Simulation summary

Within DFT (r2SCAN), hexagonal Nb₂VGeB₄ (space group P6̄m2, hexagonal) is found to have a volume of 10.6 Å³ per atom. Within r2SCAN+U, Ba2CoO3 (space group Cmcm) is found to have a density of 5.61 g/cm³. cubic Sr₂MnTcO₆ (space group Fm3̄m, cubic) was studied in DFT (r2SCAN), where its volume equals 11.6 Å³ per atom. NbTe2 (space group R-3m) was studied in r2SCAN+rVV10, where its magnetic moment equals 0.03 μB per atom. Within HSEsol, hexagonal KAgTe (space group P6̄m2, hexagonal) is found to have a calculated band gap of 1.10 eV. CaBi2Te4 (space group Pnma) was studied in r2SCAN+rVV10, where its magnetic moment equals 0.00 μB per atom. orthorhombic BaSn (space group P2₁2₁2₁, orthorhombic) was studied in DFT (PBE), where its density equals 5.41 g/cm³, its energy above competing phases equals 51 meV/atom and its cohesive energy equals 3.19 eV/atom. Within DFT (r2SCAN), Na4PdPtO4 (space group Pmmm) is found to have a formation energy of -1.24 eV per atom. Experimentally, MnF3 (C2/c) has a volume of 12.55 Å³/atom (diffraction). Within r2SCAN+U, MnF3 (space group I4/mcm) is found to have a volume of 13.9 Å³ per atom. Within DFT (PBE), rhombohedral K₃LuCl₆ (space group R3̄, rhombohedral) is found to have a magnetic moment of 0.00 μB per atom. Within r2SCAN+rVV10, orthorhombic KY₂CuS₄ (space group Cmcm, orthorhombic) is found to have a magnetic moment of 0.00 μB per atom. Within DFT (r2SCAN), Lu2MoO6 (space group I-42m) is found to have a magnetic moment of 0.00 μB per atom. orthorhombic CrVTe₂I (space group Pnma, orthorhombic) (transition: Curie) was studied in PBE force theorem, mean field, where its mean-field Curie temperature by the force theorem equals 296 K. Zr₂BSe MAX phase (spin-restricted) was studied in DFT (PBE), where its density equals 6.43 g/cm³, its cohesive energy equals 6.42 eV/atom and its states at Fermi level equals 0.49 per eV per atom. MgV4O5 (space group I4/m) was studied in r2SCAN+U, where its density equals 5.15 g/cm³ and its energy above competing phases equals 10 meV/atom. Within DD-r2SCANH, tetragonal Al₃BP₄O₁₆ (space group I4̄, tetragonal) is found to have a calculated band gap of 11.00 eV.